First-principles data

Sr4N2HCl [R-3m, No. 166] was studied in DFT-r2SCAN, where its volume equals 21.5 Å³ per atom. Within DFT-PBEsol, BiIn [P4/nmm, No. 129] (-2% uniaxial strain along [110]) (remark: doubtful: it relaxed to a cell whose proportions differ from the given one's by over 8%) is found to have a volume of 29.0 Å³ per atom. As measured, unstrained BiIn (P4/nmm) has a volume of 29.88 Å³/atom (diffraction). Within DFT-PBEsol, Al4In2As5Sb [P3m1, No. 156] (at 4 GPa) is found to have a volume of 24.2 Å³ per atom. Within PET-OMAD-S+D3(BJ) (machine-learned potential), CBrN [P4/nmm, No. 129] is found to have a volume of 21.3 Å³ per atom. Within PET-OMat-S (machine-learned potential), Ga4Li3PdBa2 [P-4m2, No. 115] is found to have a volume of 23.7 Å³ per atom. Within PET-OMat-S (machine-learned potential), Cd2Co2AuRhTa2 [P-4m2, No. 115] is found to have a volume of 15.9 Å³ per atom. GePbC2 [P3m1, No. 156] was studied in DFT-PBEsol, where its volume equals 15.1 Å³ per atom. Si2H4O2SSe [Pc, No. 7] was studied in rVV10, where its volume equals 14.8 Å³ per atom. Within r2SCAN+rVV10, Ni2Se [Cmcm, No. 63] (+2% uniaxial strain along [001]) is found to have a volume of 15.3 Å³ per atom. Within DFT-r2SCAN, VLiNaF6 [P312, No. 149] is found to have a volume of 11.1 Å³ per atom. Within MACE-MPA-0 (machine-learned potential), SrB2PbO6 [R-3, No. 148] (-1.5% biaxial strain in the (0001) plane) is found to have a volume of 13.0 Å³ per atom. Within DFT-HSE06, Al2LuYO6 [P4/mmm, No. 123] is found to have a volume of 9.8 Å³ per atom.